Simulation summary

B3LYP run on ordered Cd0.5Hg0.5Se (P-4m2) finished: theoretical band gap = 0.79 eV
DFT (PBEsol) run on HfTi2TaO8 (Pm) finished: theoretical band gap = 0.00 eV
DFT (PBEsol) run on Ba2ZrTiO6 (Fm-3m), at 5 GPa finished: theoretical band gap = 2.37 eV; vs measured: Ba2ZrTiO6 (alloy, Pm-3m) at ambient pressure: band gap = 3.3 eV (diffuse reflectance)
r2SCAN0 run on InAl2Sb3 (P1), uniaxial strain ∥ [001]: +3% finished: theoretical band gap = 2.16 eV
vdW-DF-cx run on ZrWO5 (I4mm), under 15 GPa pressure finished: theoretical band gap = 1.62 eV
HSE03 run on In2AlAs3 (P3m1), uniaxial strain ∥ [1-100]: -2% finished: theoretical band gap = 0.82 eV
r2SCAN+rVV10 run on Bi2Te3 (R-3m) finished: theoretical band gap = 0.45 eV; vs measured: band gap = 0.13 eV (trigonal)
GW (G0W0 from PBE) run on ZnTe (F-43m) finished: theoretical band gap = 1.92 eV; vs measured: band gap = 2.3 eV (300 K)
DFT (PBEsol) run on Cd3Se3O10 (P2_1), -1.5% biaxial strain parallel to (010) finished: theoretical band gap = 3.17 eV; vs measured: unstrained Cd3Se3O10 (P21): band gap = 4.39 eV (298 K, UV-vis diffuse reflectance)
DFT (r2SCAN) run on InP (P-6m2) finished: theoretical band gap = 0.00 eV; vs measured: InP (phase not stated): band gap = 1.35 eV (direct, unstrained)
DFT (PBE) run on MoCrNi2 (P4/mmm), +2.4% biaxial strain parallel to (001) (remark: doubtful) finished: theoretical band gap = 0.00 eV
DFT (LDA) run on SnPtS4 (C2/m), under 3 GPa pressure finished: theoretical band gap = 0.00 eV
DFT (PBE) run on Cs2SnBr2I4 (Imm2), +1.6% uniaxial strain along [001], other dimensions held finished: theoretical band gap = 0.54 eV; vs measured: Cs2SnBr2I4 (alloy, Fm-3m): band gap = 1.4 eV (film, from diffuse reflectance spectra)
DFT (LDA) run on CuO (P6_3/mmc), under 2 GPa pressure finished: theoretical band gap = 0.00 eV
rSCAN run on Mn2SeSO8 (Amm2), ferromagnetic (100) planes stacked antiferromagnetically finished: theoretical band gap = 2.27 eV
DFT (PBE) run on AlW7 (P2/m) finished: theoretical band gap = 0.00 eV
DFT (LDA) run on Ba2FeMoSe6 (I4/m), under 6 GPa pressure (remark: doubtful) finished: theoretical band gap = 0.00 eV
HSE03 run on CoNiTi2O6 (R3), uniaxial strain ∥ [0001]: +3.6% (remark: not the ground state) finished: theoretical band gap = 3.31 eV
PBE+D3(BJ) run on CdMgAsCl (P-6m2) finished: theoretical band gap = 0.00 eV
SCAN run on HfZr2TiO8 (Pmm2), under 12 GPa pressure finished: theoretical band gap = 2.23 eV
HSE06@PBE run on CdSeMoO6, two-dimensional crystal, both in-plane lattice constants changed by +1.5% finished: theoretical band gap = 4.99 eV
HSE06@PBE run on ZrSiO4 (Pmc2_1) finished: theoretical band gap = 6.55 eV; vs measured: ZrSiO4 (phase not stated): band gap = 6.5 eV (approximate)
HSE06@PBE run on HfZrO4 (P21/c), +2.25% shear strain between [001] and [010] finished: theoretical band gap = 5.74 eV
PBE0 run on delafossite ScCuO2 (R-3m), uniaxial strain ∥ [0001]: +2.4% finished: theoretical band gap = 4.38 eV; vs measured: unstrained ScCuO2 (3-layer polytype, R-3m): optical gap = 3.88 eV (powder, UV-vis absorption spectra)
hybrid DFT (HSE06) run on CaMgCl4 (P4/mmm) finished: theoretical band gap = 4.54 eV
PW91 run on NbMoS4, sheet, +3% uniaxial strain in its plane, at right angles to a shortest lattice vector, other dimensions held finished: theoretical band gap = 0.00 eV
DFT (PBEsol) run on Ba2Hf2O5S (Pmmm) finished: theoretical band gap = 2.07 eV
PBE+D3(BJ) run on HgClI (P-4m2) finished: theoretical band gap = 0.74 eV
HSE06@PBE run on Pb2SiN2Cl2 (C2/m), at 6 GPa finished: theoretical band gap = 2.97 eV
hybrid DFT (HSE06) run on tetragonal rutile SnO2 finished: theoretical band gap = 2.40 eV; vs measured: band gap = 3.6 eV (300 K, optical)
revPBE+D3 run on Ga4Te2SeS (P3m1), P3m1 order with 25% unlike pairs finished: theoretical band gap = 0.49 eV
hybrid DFT (HSE06) run on Sn4PtTe10 (P-3m1) finished: theoretical band gap = 0.00 eV